Calculated properties

Pb5SnS2Te4 (space group Pm, No. 6), -3.6% biaxial strain parallel to (100) / EV93 / calculated band-gap energy: 0.56 eV
Ge3C (space group R-3m, No. 166), in the Si3C lattice / rVV10 / calculated band-gap energy: 0.00 eV
RbMgAuSe2 (space group Cmme, No. 67), in the RbMgAuTe2 lattice / HISS+SOC / calculated band-gap energy: 2.97 eV
beta-cristobalite-type germanium dioxide (space group I-42d, No. 122), +1% biaxial strain parallel to (001) / evGW@r2SCAN / calculated band-gap energy: 7.87 eV [experiment: unstrained GeO2 (rutile, P42/mnm): band gap 4.68 eV (10 K, optical absorption)]
TaNb5N6 (space group P-6) / LDA / calculated band-gap energy: 0.00 eV
Pt3In (space group Cmmm, No. 65) / HSEsol+SOC / calculated band-gap energy: 0.00 eV [experiment: Pt3In (Cu3Au type, Pm-3m): band gap 0 eV (a metal, no gap)]
GaIn3N3As (space group P3m1, No. 156) / SCAN / calculated band-gap energy: 0.00 eV
AgIn5 (space group P4/mmm, No. 123) / HSE06 / calculated band-gap energy: 0.00 eV
In3GaAlSb5 (space group R3m, No. 160) / HSE12s+SOC (remark: doubtful: the gap is so narrow that the bands may be crossed or inverted) / calculated band-gap energy: 0.13 eV
BaSrBi2S5 (space group Cm, No. 8) / DSH / calculated band-gap energy: 2.31 eV
B2Al4P5As (space group P3m1), -0.75% biaxial strain in the (0001) plane / r2SCANh / calculated band-gap energy: 1.28 eV
Sc2InN3 (space group P-3m1, No. 164), -3.6% biaxial strain parallel to (0001) / HSE06 / calculated band-gap energy: 1.79 eV
BaH4O2BrCl (space group Cm, No. 8) / GGA-PBEsol / calculated band-gap energy: 4.99 eV
SnPbGe2 (space group Pmc21, No. 26), +1.6% biaxial strain parallel to (001) / MN15-L / calculated band-gap energy: 0.00 eV
TaTiC (space group Cm, No. 8) / HISS / calculated band-gap energy: 0.00 eV
chalcopyrite CuTlTe2 / r2SCAN+SOC / calculated band-gap energy: 0.00 eV [experiment: CuTlTe2 (phase not stated): band gap 0.9 eV]